According to DFT (r2SCAN), a Co-for-Fe substitution (Co_Fe) in Cu4FeS4 in I-42m (1 in 4) has a length of lattice vector a of 5.322 Å, a c lattice constant of 10.54 Å, an average nearest-neighbor distance at the 4-coordinate dopant site of 2.281 Å and a change in average atomic volume of -0.265 %.
At the DFT (r2SCAN) level, a substitutional Pb atom (Pb_S) in S in P3221 (1 in 54) shows a length of lattice vector a of 4.715 Å, a c lattice constant of 4.362 Å and an average nearest-neighbor distance at the 2-coordinate dopant site of 2.656 Å.
At the DFT (r2SCAN) level, a P-for-Se substitution (P_Se) (5-fold site) in AgSe3SrY in Cmcm (1 in 18) shows a length of lattice vector a of 4.168 Å, a cell parameter along the b axis of 13.83 Å, a c lattice constant of 10.74 Å, a d_avg (doped site to nearest atom) of 2.445 Å and a change in average atomic volume of -0.062 %.
At the DFT (r2SCAN) level, a Zn-for-Mg substitution (Zn_Mg) in CaCl6Li2Mg in R3 (1 in 4) shows a length of lattice vector a of 6.470 Å, a c lattice constant of 17.83 Å, an average nearest-neighbor distance at the 6-coordinate dopant site of 2.484 Å and a change in average atomic volume of -0.460 %.
According to DFT (r2SCAN), a Sb-for-Sn substitution (Sb_Sn) (next to 6 Te) in PbSSn4Te4 in I4/mmm (12.5% Sb) (remark: doubtful: the k-mesh, or the interpolation on it, may be too coarse) has a length of lattice vector a of 4.449 Å, a c lattice constant of 31.85 Å, an average nearest-neighbor distance at the 6-coordinate dopant site of 3.150 Å and a change in average atomic volume of 0.899 %.
According to DFT (r2SCAN), a S-for-As substitution (S_As) (site 3 of 3) in AlAs6In6P in Imm2 (1 in 12) has a length of lattice vector a of 4.244 Å, a cell parameter along the b axis of 30.00 Å, a c lattice constant of 6.010 Å, an average nearest-neighbor distance at the 4-coordinate dopant site of 2.649 Å and a change in average atomic volume of 0.554 %.
According to DFT (r2SCAN), a Mn-for-Co substitution (Mn_Co) (site 1 of 7) in Co7Ru5 in P3m1 (4.76% Mn) has a length of lattice vector a of 2.625 Å, a c lattice constant of 24.48 Å, an average nearest-neighbor distance at the 12-coordinate dopant site of 2.606 Å and a change in average atomic volume of 0.707 %.
According to DFT (r2SCAN), Cu substituting for Ru (site 3 of 4) in Ru4Co7Ni in P3m1 (25% Cu) has a length of lattice vector a of 2.568 Å, a c lattice constant of 24.59 Å, an average nearest-neighbor distance at the 12-coordinate dopant site of 2.589 Å and a change in average atomic volume of -1.417 %.
At the hybrid DFT (HSE06) level, Cs2SnSb2 in C2/c shows a length of lattice vector a of 11.11 Å, a cell parameter along the b axis of 15.64 Å and a c lattice constant of 7.534 Å.
At the DFT (r2SCAN) level, Pd substituting for Ni in Ni2GeO4 in Fd-3m (1 in 8) shows a length of lattice vector a of 8.286 Å, an average nearest-neighbor distance at the 6-coordinate dopant site of 2.179 Å and a change in average atomic volume of 2.356 %.
According to DFT (r2SCAN), a Sb-for-Ge substitution (Sb_Ge) in Al2Cu9Ge in P4/mmm (1 in 4) has a length of lattice vector a of 3.660 Å, a c lattice constant of 11.04 Å, an average nearest-neighbor distance at the 12-coordinate dopant site of 2.665 Å and a change in average atomic volume of 1.394 %.
At the r²SCAN+rVV10 level, W2O3I4 in C2/m shows a length of lattice vector a of 15.01 Å, a cell parameter along the b axis of 7.492 Å, a c lattice constant of 9.343 Å, a ρ of 6.639 g/cm3, an average nearest-neighbor distance of 2.261 Å and a lattice parameter β (conventional cell) of 118.4 deg. In the lab, it shows b = 7.488 Å (single crystal, 100 K, single-crystal X-ray diffraction, on the paper's own axes).
According to hybrid DFT (HSE06), a Lu-for-La substitution (Lu_La) in pyrochlore La2O7Sn2 (1 in 8) has a length of lattice vector a of 10.65 Å, an average nearest-neighbor distance at the 8-coordinate dopant site of 2.453 Å and a change in average atomic volume of -1.368 %.
According to DFT (r2SCAN), an Ag-for-Zn substitution (Ag_Zn) in Au2CaGa2Zn2 in R-3m (1 in 8) has a length of lattice vector a of 4.388 Å, a c lattice constant of 24.03 Å, an average nearest-neighbor distance at the 11-coordinate dopant site of 2.943 Å and a change in average atomic volume of -0.803 %.
At the hybrid DFT (HSE06) level, a Ru-for-Zr substitution (Ru_Zr) in orthorhombic CaO3Zr (1 in 8) shows a length of lattice vector a of 5.735 Å, a cell parameter along the b axis of 7.948 Å, a c lattice constant of 5.556 Å, an average nearest-neighbor distance at the 6-coordinate dopant site of 2.011 Å and a change in average atomic volume of -1.432 %.
At the hybrid DFT (HSE06) level, Br2Cl2MgNa2 in Cmmm shows a length of lattice vector a of 7.960 Å, a cell parameter along the b axis of 11.80 Å, a c lattice constant of 3.906 Å, a ρ of 2.725 g/cm3, an average nearest-neighbor distance of 2.655 Å and an average distance d_avg from Mg to the 6 nearest atoms of 2.636 Å.
According to r²SCAN+D3(BJ), a Na-for-Sr substitution (Na_Sr) in Bi2O4Sr in C2/m (1 in 4) has a length of lattice vector a of 19.09 Å, a cell parameter along the b axis of 4.350 Å, a c lattice constant of 5.814 Å, an average nearest-neighbor distance at the 7-coordinate dopant site of 2.660 Å and a change in average atomic volume of -3.962 %.
At the DFT (r2SCAN) level, Ba substituting for La in La2Ru3Co in R-3m (1 in 8) shows a length of lattice vector a of 5.396 Å, a c lattice constant of 13.29 Å, an average nearest-neighbor distance at the 16-coordinate dopant site of 3.249 Å and a change in average atomic volume of 1.137 %.
According to DFT-PBEsol, Ag2Zn7 in P-31m has a length of lattice vector a of 4.806 Å and a c lattice constant of 6.579 Å.
At the DFT (r2SCAN) level, an Ag-for-Pt substitution (Ag_Pt) (next to 8 Al and 2 Cu) in Al8CuPt2Rh in P422 (1 in 4) shows a length of lattice vector a of 6.015 Å, a c lattice constant of 5.222 Å, an average nearest-neighbor distance at the 10-coordinate dopant site of 2.662 Å and a change in average atomic volume of 1.220 %.
According to DFT (r2SCAN), a Pb-for-Ag substitution (Pb_Ag) in AgBa2O3 in Immm (11.1% Pb) has a length of lattice vector a of 3.764 Å, a cell parameter along the b axis of 4.323 Å, a c lattice constant of 13.55 Å, an average nearest-neighbor distance at the 4-coordinate dopant site of 2.294 Å and a change in average atomic volume of 1.058 %.
At the DFT (r2SCAN) level, C substituting for N (site 3 of 7) in Sc4In3N7 in Imm2 (1 in 14) shows a length of lattice vector a of 3.242 Å, a cell parameter along the b axis of 4.609 Å, a c lattice constant of 22.54 Å, an average nearest-neighbor distance at the 6-coordinate dopant site of 2.293 Å and a change in average atomic volume of 0.838 %.
According to hybrid DFT (HSE06), BrCaI2Rb in P21/m has a length of lattice vector a of 9.502 Å, a cell parameter along the b axis of 4.710 Å, a c lattice constant of 9.942 Å, a ρ of 3.479 g/cm3, an average nearest-neighbor distance of 3.059 Å and a lattice parameter β (conventional cell) of 99.85 deg.
At the DFT (r2SCAN) level, Sb substituting for Si (next to 4 Ni, 2 Rh and 4 Si) in RhNiSi2 in P4mm (1 in 16) shows a length of lattice vector a of 3.210 Å, a c lattice constant of 4.939 Å, an average nearest-neighbor distance at the 10-coordinate dopant site of 2.658 Å and a change in average atomic volume of 2.706 %.
At the hybrid DFT (HSE06) level, SSe2Zn3 in Cm shows a length of lattice vector a of 14.69 Å, a cell parameter along the b axis of 3.962 Å and a c lattice constant of 9.448 Å.
According to DFT-PBEsol, a film with its surfaces parallel to the (100) planes of Au2CsK2 (about 10 Å thick (on the ordered crystal's own axes)) has a length of lattice vector a of 9.812 Å, a cell parameter along the b axis of 15.36 Å, an average nearest-neighbor distance of 3.107 Å and an out-of-plane distance between the outermost atoms of 8.424 Å.
At the DFT (r2SCAN) level, AsScSr in I4/mmm shows a length of lattice vector a of 4.426 Å and a c lattice constant of 16.05 Å.
According to DFT (r2SCAN), a Mn-for-Cu substitution (Mn_Cu) (site 1 of 4) in Cu7PdPt4 in P-3m1 (3.57% Mn) has a length of lattice vector a of 2.701 Å, a c lattice constant of 25.32 Å, an average nearest-neighbor distance at the 12-coordinate dopant site of 2.684 Å and a change in average atomic volume of 0.453 %.
At the DFT (r2SCAN) level, P3SbSn2Zn2 in C2 shows a length of lattice vector a of 12.99 Å, a cell parameter along the b axis of 5.816 Å and a c lattice constant of 5.828 Å.
According to DFT (r2SCAN), NiRh2Ta in I4/mmm has a length of lattice vector a of 3.905 Å, a c lattice constant of 7.287 Å, a ρ of 13.31 g/cm3, an average nearest-neighbor distance of 2.670 Å and a minimum atomic pair distance r_min of 2.670 Å.
According to hybrid DFT (HSE06), Cs substituting for Ba (site 1 of 2) in KBa2TlI6 in R3 (1 in 8) has a length of lattice vector a of 8.851 Å, a c lattice constant of 23.56 Å, an average nearest-neighbor distance at the 6-coordinate dopant site of 3.834 Å and a change in average atomic volume of 0.219 %.
According to DFT (r2SCAN), an Ir-for-Ga substitution (Ir_Ga) in zinc-blende GaSb (1 in 16) has a length of lattice vector a of 6.124 Å, an average nearest-neighbor distance at the 4-coordinate dopant site of 2.544 Å and a change in average atomic volume of -0.378 %.